When infinite-layer CaCoO2 (P4/mmm, tetragonal) is calculated with rigid-ion Morse (force field) (remark: doubtful: it relaxed to a cell whose proportions differ from the given one's by over 8%), the cell volume per atom is 12.2 Å³ per atom.
We ran HSE06@PBE on h-BN (P63/mmc) (+0.8% uniaxial strain along [11-20]) and found that its theoretical Eg (direct) is 4.821 eV. In experiments on BN (hexagonal layered, P63/mmc), the smallest direct gap is 6.36 eV (film, 300 K, photocurrent excitation spectroscopy).
We ran DFT (PBEsol) on RuIr2NbO8 (Cmm2, orthorhombic) ((001) biaxial strain, ε = -1%) and found that its density of states N(E) averaged over approximately EF ± 0.4 eV is 0.419 states/eV per atom, its strain energy is 2.471 meV atom⁻¹ and its avg. in-plane stress (+ = tension) is -3.379 GPa.
When ScIn3O6 (P-3m1, trigonal) (uniaxial strain ∥ [11-20]: -0.8%) is calculated with SevenNet-0+D3(BJ) (machine-learned potential), the cell volume per atom is 13.4 Å³ per atom.
We ran PBE+D3(BJ) on Ti2WMoS8 (P3m1, trigonal) (remark: doubtful) and found that its c lattice constant is 23.78 angstrom.
We ran HSE06@PBE on MgCdZnO3 (Cm) (+3% uniaxial strain along [001], other dimensions held) and found that its theoretical Eg (direct) is 2.332 eV.
We ran PBEsol+SOC on diamond-cubic Ge (remark: doubtful) and found that its density of states N(E) averaged over approximately EF ± 0.2 eV is 0.020 states/eV per atom.
We ran optB88-vdW on SrVBi2 (I4/mmm, tetragonal) (remark: doubtful: it includes the strain energy of another functional's geometry) and found that its E_f is -0.26 eV per atom.
When ZrNb4VN6 (P3m1, trigonal) (with the lattice vectors of RuNb4VN6) is calculated with r2SCAN meta-GGA, the density of states N(E) averaged over approximately EF ± 0.4 eV is 0.518 states/eV per atom.
We ran GW (G0W0 from PBE) on Sc2GaN3 (P-3m1, trigonal) (with the lattice vectors of Sc2InN3) and found that its theoretical Eg (direct) is 2.857 eV.
We ran TPSS on Mn2AsBr (P3m1, trigonal) (with the lattice vectors of Mn2PBr) and found that its DOS(EF) is 0.416 states/eV per atom, its mean magnitude of the group velocity on the Fermi surface is 1.593 10⁵ m/s and its maximum spin magnetic moment on a single atom is 3.674 Bohr magnetons.
We ran DFT (PBE) on SnSi4C5 (I-4m2) (at 15 GPa) and found that its cell volume per atom is 10.8 Å³ per atom.
We ran r2SCAN meta-GGA on NiSi (Pmmn, orthorhombic) (uniaxial strain ∥ [100]: -1.5%) and found that its lattice parameter a is 2.905 angstrom, its length of lattice vector b is 3.313 angstrom, its c lattice constant is 4.679 angstrom, its density is 6.401 g/cc, its mean nearest-neighbor separation is 2.339 angstrom and its smallest first-neighbour distance of silicon is 2.339 angstrom. In the lab, NiSi (Pmmn) shows a = 3.027 Å (powder XRD, on the paper's own axes). In the lab, unstrained NiSi (Pnma) shows a density of 5.93 g/cm³.
When Cs2CuScI6 (Fm-3m, cubic) is calculated with DFT (PBE), the density is 4.730 g/cc, the mean nearest-neighbor separation is 3.161 angstrom, the lattice parameter a is 11.68 angstrom and the mean bond length between the Sc site and its 6 nearest neighbours is 2.923 angstrom.
When MnFeCo (I4mm, tetragonal) (uniaxial strain ∥ [100]: +2%) is calculated with WC, the total magnetic moment per atom is 2.00 μB per atom.
We ran DFT (PBEsol) on HgAl2Te4 (I-4, tetragonal) (at 2 GPa) and found that its effective mass of electrons is 0.25 m_e.
When Ni5Zn4Ga (P4/m, tetragonal) (uniaxial strain ∥ [001]: -3.6%) is calculated with DFT-LDA, the density of states N(E) averaged over approximately EF ± 0.2 eV is 0.450 states/eV per atom.
We ran DFT (PBEsol) on FeCo3PtNi3 (P-4m2, tetragonal) (uniaxial strain ∥ [001]: +1.6%) and found that its density of states N(E) averaged over approximately EF ± 0.2 eV is 1.049 states/eV per atom, its spin polarization around the Fermi energy is -63.62 %, its maximum spin magnetic moment on a single atom is 2.677 Bohr magnetons, its strain energy is 1.687 meV atom⁻¹ and its uniaxial normal stress (compression negative) is 2.861 GPa.
We ran PBE+D3(BJ) on Ga2Al2Se3S (P3m1, trigonal) (at 6 GPa) and found that its lattice parameter a is 3.594 angstrom, its c lattice constant is 29.92 angstrom, its density is 4.588 g/cc, its mean nearest-neighbor separation is 2.374 angstrom, its smallest first-neighbour distance of gallium is 2.382 angstrom and its longest Ga–X distance (X = first-shell neighbor) is 2.411 angstrom.
When a sheet of SnS2 is calculated with r2SCAN meta-GGA, the theoretical Eg (direct) is 2.220 eV.
When TaSi5C6 (P3m1, trigonal) is calculated with GFN1-xTB (tight binding) (remark: doubtful: the cell is unstable against strain in DFT), the isotropic shear modulus μ (Hill approximation) is 102.0 GPa, the isotropic Young's modulus in the Voigt–Reuss–Hill (VRH) scheme is 259.1 GPa, the c11 is 350.5 GPa, the c12 is 124.0 GPa, the c13 is 87.79 GPa and the c33 is 392.4 GPa.
When Hf3SiO8 (Immm, orthorhombic) (-2.25% (100) biaxial strain, out-of-plane dimension fixed) is calculated with PET-OMat-S (machine-learned potential), the strain energy is 17.64 meV atom⁻¹ and the avg. in-plane stress (+ = tension) is -11.57 GPa.
We ran MACE-MPA-0+D3(BJ) (machine-learned potential) on ordered HfS0.5Se1.5 (P3m1, trigonal) ((0001) biaxial strain, ε = +1%) and found that its strain energy is 1.989 meV atom⁻¹ and its avg. in-plane stress (+ = tension) is 1.333 GPa.
When ordered AlAs0.5Sb0.5 (P-4m2, tetragonal) (with the lattice vectors of Al2PSb) is calculated with HSE06 hybrid DFT, the theoretical Eg (direct) is 1.371 eV.